Computed values

In experiments on WO3 (P21/c), the band gap is 2.7 eV (n-type). DFT (LDA) predicts that WO3 in Pm-3m (+2.4% uniaxial strain along [111], other dimensions held) has a calculated band gap of 0.47 eV. DFT-PBEsol gives Ru4GeSi3 in R3 ((0001) biaxial strain, ε = +0.5%) an energy relative to the unstrained cell of 0.898 meV/atom and a mean in-plane stress, positive in tension of 2.168 GPa. In the lab, S (Fddd) shows a volume of 25.32 Å³/atom (diffraction). SevenNet-l3i5 (machine-learned potential) gives S in P3_121 a volume of 31.6 Å³ per atom. DFT-PBEsol predicts that 2H-CuInO2 ((11-20) biaxial strain, ε = -0.8%) has a strain normal to the (11-20) plane of 0.855 %. MACE-MPA-0 (machine-learned potential) gives AlAgO3 in Pm-3m a formation energy of 0.01 eV per atom. DFT-PBEsol gives TaNb5N6 in Pmm2 (ε_biax = +1% in the (100) plane, all other strains zero) a mean distance to the nearest neighbour of 2.225 Å, a shortest distance from Ta to its first shell of neighbours of 2.223 Å and a longest distance from Ta to its first shell of neighbours of 2.223 Å. GFN1-xTB (tight binding) gives SnSi7C8 in Pm (+0.75% biaxial strain in the (001) plane) a hole mass (harmonic mean over directions) of 1.166 m_e, an energy relative to the unstrained cell of 1.898 meV/atom and a mean in-plane stress, positive in tension of 3.473 GPa. In the lab, HfTe2 (P-3m1) shows a = 3.951, c = 6.659 Å (CdI2 type). PBE+D3(BJ) gives HfTe2 in P-3m1 a density of 8.371 g/cm³, a mean distance to the nearest neighbour of 2.873 Å, a lattice constant a of 3.888 Å, a lattice constant c of 6.572 Å and a mean distance from the Te site to its 3 nearest neighbours of 2.873 Å. DFT-PBEsol gives Ga5AlAs5P in P3m1 a volume of 22.2 Å³ per atom. MACE-MPA-0 (machine-learned potential) predicts that AlB3N2As2 in R3m has a formation energy of -0.23 eV per atom. DFT-PBEsol predicts that Co3RuSi4 in R3 has a magnetic moment of 0.10 μB per atom. PBE+D3(BJ) gives In4Te2SeS in Pm a bulk modulus of 25 GPa.